Task: estimate the DFT-r2SCAN result for rutile FeF2 in P42/mnm.
Answer: calculated E_gap 1.22 eV

Task: estimate the r2SCAN+rVV10 result for NdScO₃ (neodymium scandium oxide) in Pnma, #62.
Answer: bulk modulus 178 GPa

Measurements on CuSCN (Pbca) find a = 6.662, b = 10.994, c = 7.224 Å (diffraction, on the paper's own axes).
Q: What does rVV10 give for CuSCN in Pbca?
A: The unit-cell parameter a is 6.646 angstrom, the unit-cell parameter b is 11.093 angstrom and the lattice constant c is 7.214 angstrom.

Task: estimate the DFT-r2SCAN result for Sr₂Si₅N₈ in Pmn2₁, #31.
Answer: formation energy per atom -1.40 eV per atom

As measured, Ti3AlC2 (P63/mmc) has a highest zone-centre phonon of 663 cm⁻¹ (by Raman scattering).
Q: What does PBE0 give for Ti₃AlC₂ (titanium aluminum carbide) in P6₃/mmc, #194 (remark: without LO-TO splitting)?
A: The highest-frequency Γ mode without LO–TO splitting is 696 cm⁻¹.

In experiments on WCl6 (R-3), the formation enthalpy is -602.5 kJ/mol (298 K).
Q: What does RPBE give for WCl₆ (tungsten chloride) in R-3, #148 (remark: it relaxed far from the starting structure)?
A: The formation energy per atom is -0.89 eV per atom.

Task: estimate the PET-OMATPES (a learned potential that was trained on r2SCAN), at its own relaxed structure and not DFT's result for tetragonal BaC₂.
Answer: cell volume per atom 23.0 Å³/atom

Task: estimate the r2SCAN+D4 result for EuBiW₂O₉ (europium bismuth tungsten oxide) in Pnma, #62.
Answer: spin contribution to the Eu magnetic moment 5.92 Bohr magnetons

When BaH2 (Pnma) is measured, a = 6.792, b = 4.168, c = 7.858 Å (diffraction, on the paper's own axes).
Q: What does vdW-DF2 give for cotunnite-type BaH₂?
A: The unit-cell parameter a is 6.969 angstrom, the unit-cell parameter b is 4.194 angstrom and the lattice constant c is 8.013 angstrom.

In experiments on TiAl (tetragonal P4/mmm), a = 2.831, c = 4.067 Å (phase in multiphase Ta-doped Ti-Al alloy, XRD Rietveld refinement).
Task: estimate the vdW-DF2 result for γ-TiAl in P4/mmm.
Answer: unit-cell parameter a 2.846 angstrom and lattice constant c 4.117 angstrom

Measurements on BaSm2CuO5 (Pnma) find a volume of 14.42 Å³/atom (diffraction).
Q: What does PBE0 give for Sm-211 (BaSm₂CuO₅)?
A: The cell volume per atom is 14.4 Å³/atom.

Task: estimate the PBE0 result for GdIn3 in Pm-3m.
Answer: spin contribution to the Gd magnetic moment 7.19 Bohr magnetons